DFT results

[HSE06] cubic K2SrNiN6O12 in #202, neutral vacancy on the potassium sublattice, 44-site supercell: calculated largest eigenvalue gap in the neighborhood of the Fermi level = 2.926 eV, calculated HOMO-LUMO gap = 0.000 eV, net μ_spin per cell = 3 μ_B, maximum local spin moment = 1.383 μ_B
[HSE06] trigonal SrAg2SeTe in #156, neutral tellurium-on-selenium antisite defect, 30-site supercell: calculated largest eigenvalue gap in the neighborhood of the Fermi level = 1.312 eV, calculated HOMO-LUMO gap = 1.312 eV
[HSE06] hexagonal CsIrS2 in #194: calculated largest eigenvalue gap in the neighborhood of the Fermi level = 2.284 eV, calculated HOMO-LUMO gap = 2.284 eV
[HSE06] monoclinic SnGe2Si9 in #8, bismuth incorporated on the tin sublattice, on 1 of 4 sublattice sites (remark: doubtful: the k-mesh, or the interpolation on it, may be too coarse): calculated largest eigenvalue gap in the neighborhood of the Fermi level = 0.812 eV
[mBJ] triclinic CaAsSe3 in #1, strontium incorporated on the calcium sublattice (next to 7 Se), 16.7% Sr-doped: calculated largest eigenvalue gap in the neighborhood of the Fermi level = 1.697 eV, calculated HOMO-LUMO gap = 1.697 eV
[HSE06] monoclinic Ag2CO3, arsenic incorporated on the carbon sublattice, 16.7% As-doped: calculated largest eigenvalue gap in the neighborhood of the Fermi level = 1.130 eV, calculated HOMO-LUMO gap = 0.000 eV; vs measured: undoped Ag2CO3 (monoclinic, P21/m): band gap 2.5 eV
[HSE06] triclinic Ba2MnAs2O8 in #2, tin incorporated on the arsenic sublattice, on 1 of 4 sublattice sites: calculated largest eigenvalue gap in the neighborhood of the Fermi level = 2.381 eV, calculated HOMO-LUMO gap = 2.381 eV, net μ_spin per cell = 9 μ_B, maximum local spin moment = 4.286 μ_B
[AM05] monoclinic ordered PbS0.5Se0.25Te0.25 in #5: calculated largest eigenvalue gap in the neighborhood of the Fermi level = 0.530 eV, calculated HOMO-LUMO gap = 0.530 eV
[HSE06] rhombohedral Ga6AlP6As in #160, indium incorporated on the gallium sublattice (site 3 of 6), on 1 of 18 sublattice sites: calculated largest eigenvalue gap in the neighborhood of the Fermi level = 1.984 eV, calculated HOMO-LUMO gap = 1.984 eV
[r2SCAN] orthorhombic Sc4In3N7 in #71, zinc incorporated on the indium sublattice (site 2 of 2), on 1 of 6 sublattice sites: calculated largest eigenvalue gap in the neighborhood of the Fermi level = 1.917 eV, calculated HOMO-LUMO gap = 0.000 eV
[HSE06] trigonal KAgSiF6 in #149, neutral oxygen interstitial, 27-site supercell (remark: doubtful: the run may have ended in a false, metastable or unconverged electronic or spin state): calculated largest eigenvalue gap in the neighborhood of the Fermi level = 3.001 eV, calculated HOMO-LUMO gap = 0.000 eV
[r²SCAN+rVV10] monoclinic Sb2AsS2 in #12, palladium incorporated on the sulfur sublattice (3-fold site), on 1 of 12 sublattice sites: calculated largest eigenvalue gap in the neighborhood of the Fermi level = 0.315 eV, calculated HOMO-LUMO gap = 0.315 eV
[PBEsol] monoclinic HfTi2O6 in #8: calculated largest eigenvalue gap in the neighborhood of the Fermi level = 2.416 eV, calculated HOMO-LUMO gap = 2.416 eV
[HSE06] monoclinic Cd5InHg2Zn4S12 in #8, near pair (remark: doubtful): calculated largest eigenvalue gap in the neighborhood of the Fermi level = 1.033 eV
[HSE06] Sr3AlO4F in I4/mcm, K substituting for Sr (10-fold site), 1 in 12: calculated largest eigenvalue gap in the neighborhood of the Fermi level = 5.514 eV, calculated HOMO-LUMO gap = 0.000 eV, net μ_spin per cell = 1 μ_B, maximum local spin moment = 0.091 μ_B
[HSE06] Cu2HgSnS4 in I-42m, Al substituting for Cu, 10% Al: calculated largest eigenvalue gap in the neighborhood of the Fermi level = 0.577 eV, calculated HOMO-LUMO gap = 0.000 eV; vs measured: undoped Cu2HgSnS4 (I-42m): band gap 0.83 eV (powder, UV/Vis/NIR diffuse reflectance)